Calculated properties

## ordered AlP0.8As0.2 (I-4)
WC results
hole effective mass (harmonic mean over directions): 0.326 m₀

## AgScGe2O6 (R-3)
PW91 results
hole effective mass (harmonic mean over directions): 1.966 m₀

## ordered Sn0.5Si0.5O2 (Pc), ε_biax = +4.5% in the (001) plane
GGA-PBEsol results
remark: doubtful
hole effective mass (harmonic mean over directions): 5.311 m₀

## PbCd4Se5 (Imm2), +1.5% (010) biaxial strain, out-of-plane dimension fixed
GGA-PBE results
hole effective mass (harmonic mean over directions): 2.111 m₀
average in-plane stress (tensile positive): 1.222 GPa

## Sr3BAsO3 (P63/mmc), on the lattice of Ba3BAsO3
r2SCAN+D3(BJ)-ATM results
hole effective mass (harmonic mean over directions): 0.904 m₀

## Ga5AlN6 (R3), -0.5% axial strain in the [0001] direction
GGA-PBEsol results
hole effective mass (harmonic mean over directions): 0.477 m₀
energy relative to the unstrained structure: 0.320 meV atom⁻¹
uniaxial stress (+ tensile, − compressive): -1.718 GPa

## Ga4Al2P5Sb (Cm), +0.8% biaxial strain in the (010) plane
GGA-PBEsol results
hole effective mass (harmonic mean over directions): 0.195 m₀
energy relative to the unstrained structure: 1.302 meV atom⁻¹
average in-plane stress (tensile positive): 1.307 GPa

## In2GaAlS5O (Cm), -1.2% axial strain in the [010] direction
GGA-PBEsol results
remark: doubtful
hole effective mass (harmonic mean over directions): 0.636 m₀

## HfZr2TiO8 (Pm), +3.6% axial strain in the [100] direction
PBE+U results
hole effective mass (harmonic mean over directions): 2.622 m₀

## MoSTe (R3m), P = 4 GPa
PBE+D2 results
remark: doubtful: the gap is so narrow that the bands may be inverted
hole effective mass (harmonic mean over directions): 0.726 m₀

## ordered Ga0.25Al0.75N (Pm)
GGA-PBE results
hole effective mass (harmonic mean over directions): 0.658 m₀

## Zn10SSe8Te (Cm)
PBEsol+D3(BJ) results
remark: doubtful
hole effective mass (harmonic mean over directions): 0.265 m₀

## ordered W0.5Mo0.5O3 (P2_1), ε_biax = +1% in the (001) plane
GGA-PBEsol results
remark: doubtful
hole effective mass (harmonic mean over directions): 1.861 m₀

## ordered Ge0.125Si0.875C (P3m1), -1.5% axial strain in the [0001] direction
GFN1-xTB (tight binding) results
hole effective mass (harmonic mean over directions): 0.889 m₀
energy relative to the unstrained structure: 3.398 meV atom⁻¹
uniaxial stress (+ tensile, − compressive): -6.370 GPa

## ordered Sc0.5In0.5N (R-3m)
GGA-PBEsol results
hole effective mass (harmonic mean over directions): 0.403 m₀
VRH shear modulus G: 110.2 GPa
Young's modulus E in the Hill approximation: 278.3 GPa
elastic stiffness c11: 384.3 GPa
elastic stiffness c12: 113.9 GPa

## ordered Cd0.5Zn0.5Se (P-4m2), ε_biax = +2% in the (001) plane
AM05 results
hole effective mass (harmonic mean over directions): 0.187 m₀

## YSc4In3N8 (Pm)
revPBE results
hole effective mass (harmonic mean over directions): 0.571 m₀

## KNaSeO4 (P-3m1)
AM05 results
remark: doubtful
hole effective mass (harmonic mean over directions): 4.088 m₀

## SnSi2O6 (C2), -2% uniaxial strain along [001]
GGA-PBEsol results
hole effective mass (harmonic mean over directions): 2.815 m₀
energy relative to the unstrained structure: 1.256 meV atom⁻¹
uniaxial stress (+ tensile, − compressive): -1.234 GPa

## GeSc2Se2Te2 (I-4m2), +2% (001) biaxial strain, out-of-plane dimension fixed
GGA-PBE results
remark: doubtful
hole effective mass (harmonic mean over directions): 0.324 m₀

## HfPtS4 (P2/m)
TASK results
hole effective mass (harmonic mean over directions): 0.619 m₀

## alpha-GeS, ε_biax = -1.5% in the (100) plane
GLLB-SC results
hole effective mass (harmonic mean over directions): 0.565 m₀
measured: unstrained GeS (orthorhombic layered, Pnma): hole mass 2.44 m_e (along c, 77 K, ARPES)

## ordered AlP0.75As0.25 (Amm2)
GGA-PBEsol results
hole effective mass (harmonic mean over directions): 0.305 m₀
VRH shear modulus G: 44.22 GPa
Young's modulus E in the Hill approximation: 112.7 GPa
Poisson's ratio ν_H in the Hill approximation: 0.274
H_V (empirical estimate): 6.677 GPa

## Ba3SrTa2O9 (P-3m1), -4.5% biaxial strain in the (0001) plane, other dimensions held
LDA results
remark: doubtful
hole effective mass (harmonic mean over directions): 1.354 m₀